| crystal | space group | system | method | remark | maximum zone-center phonon frequency (no LO-TO splitting) [cm-1] | measured |
|---|---|---|---|---|---|---|
| C8H6O4 | P-1 | at 2 GPa | rVV10 | without LO-TO splitting | 3190 | - |
| Hg3Zn5S7Se | P3m1, No. 156 | - | Stillinger-Weber (force field) | without LO-TO splitting | 454 | - |
| In2CN2O2 | P63/mmc | - | MACE-MPA-0 (machine-learned potential) | without LO-TO splitting | 2166 | - |
| ZnPb3S3Se | R3m, No. 160 | - | SevenNet-l3i5 (machine-learned potential) | without LO-TO splitting | 241 | - |
| 4H-germanium | - | applied [0001]–[11-20] shear of +4.5% | optB88-vdW | doubtful: differences from other cells or methods may come from unequal k-meshes, smearings or other settings; without LO-TO splitting | 274 | unstrained Ge (diamond type, Fd-3m): highest zone-centre phonon 301 cm⁻¹ (Raman scattering) |
| ZrTiO4 | P-421m | +1% uniaxial strain along [001] | PBEsol | without LO-TO splitting | 782 | unstrained ZrTiO4 (alloy, Pbcn): highest zone-centre phonon 799 cm⁻¹ (Raman spectroscopy) |
| Sc6MnAs2 | P-62m, No. 189 | - | PET-OMat-S (machine-learned potential) | without LO-TO splitting | 256 | - |
| MgIn2Se2Te2 | C2, No. 5 | - | SevenNet-0 (machine-learned potential) | without LO-TO splitting | 243 | - |